Simulation summary

Experiment gives BaAl2O(BO3)2 (R32) an electronic permittivity of 2.46 (in the basal plane, square of the refractive index at the longest measured wavelength).
Task: estimate the r²SCAN with independent particles and HSE06's gap result for BaAl2O(BO3)2 (#155) (gap: HSE06, wavelength: 420, thickness: 500).
Answer: spread in the absorption edge across light polarizations 1.23 eV, optical absorption coefficient α at 420 nm 0.00 per μm, maximum theoretical power conversion efficiency (PCE) of a solar absorber layer 500 nm thick 0.0 %, ion-clamped dielectric constant within the independent-particle approximation (IPA) 2.37 and Abbe value 68.3

Task: estimate the r²SCAN+rVV10 result for γ-BaAlF5 (#4).
Answer: net magnetization 0.0 Bohr magnetons per atom

Task: estimate the r2SCAN result for a (10-10)-oriented TiVGeC surface (#164).
Answer: electron work function 4.0 eV

Task: estimate the r2SCAN result for Zr3Al (#139).
Answer: incompressibility 99 GPa

Q: What does r2SCAN give for the (101) surface of Nb5GaSb2 (I4/mcm)?
A: The electron work function is 4.1 eV.

Q: What does r2SCAN give for Ti2GeH (#194)?
A: The shear elastic modulus is 50 GPa and the Young's modulus of elasticity is 135 GPa.

Task: estimate the r2SCAN result for Cd5ZnO6 (C2/m).
Answer: crystal density 8.02 g/cm³, E_hull (compound itself excluded from the hull) 43 meV/atom and E_coh 3.27 eV per atom

Task: estimate the r²SCAN+U result for NiTeO4 (#13).
Answer: wavenumber of the lowest optical phonon at the Γ point 161 cm⁻¹